Calculations on CaO (P63/mmc) with MS0 yield a calculated band gap of 3.83 eV. When CaO (Fm-3m) is measured, the band gap is 7.03 eV. With DFT-PBEsol, we obtain for TiRuAl (Amm2) (-3% uniaxial strain along [001]) a calculated band gap of 0.00 eV. With r2SCAN+rVV10, we obtain for YGaI2Cl2 (P-1) (biaxially strained by -2% in the (001) plane) a calculated band gap of 1.87 eV. With BEEF-vdW, we obtain for Pt7Ge4 (Imm2) a calculated band gap of 0.00 eV. Calculations on SrLaRu2Pb2 (P4mm) with r2SCAN+SOC yield a calculated band gap of 0.00 eV. With DFT-PBEsol, we obtain for Y3Al5O12 (Ia-3d) (on the lattice of Y3Fe5O12) a calculated band gap of 4.48 eV. In the lab, unstrained Y3Al5O12 (Ia-3d) shows a band gap of 8.0 eV. With DFT-r2SCAN, we obtain for MgLi2SiS4 (P1) a calculated band gap of 2.81 eV. Calculations on Sn2Pb2HgS5 (Cm) (in the unit cell of Sn2Pb2HgSe5) with DFT-PBEsol (remark: doubtful: the gap is so narrow that the bands may be crossed or inverted) yield a calculated band gap of 0.09 eV. Calculations on Cd2SnGeAs4 (C2) with DFT-PBEsol yield a calculated band gap of 0.00 eV. Calculations on Cd2Zn4S5Te (P3) (-4.5% equibiaxial strain in (0001), other strain components zero) with GW (G₀W₀@HSE06) yield a calculated band gap of 3.22 eV. With DFT-HSE06, we obtain for BaPbTi2O6 (Amm2) a calculated band gap of 3.57 eV. Calculations on MoIr2Co (Ama2) with DFT-r2SCAN yield a calculated band gap of 0.00 eV. Calculations on KRhSe2 (R-3m) with MVS yield a calculated band gap of 1.09 eV. With HISS, we obtain for LaCoSb (I41md) (remark: doubtful: it relaxed to a cell whose proportions differ from the given one's by over 8%) a calculated band gap of 0.00 eV. Calculations on MgGaSiN3 (Cc) (biaxially strained by -1% in the (001) plane) with mTASK yield a calculated band gap of 5.27 eV. With DFT-HSE06, we obtain for MgAl2PbO6 (R3) (on the lattice of MgAl2GeO6) a calculated band gap of 3.43 eV.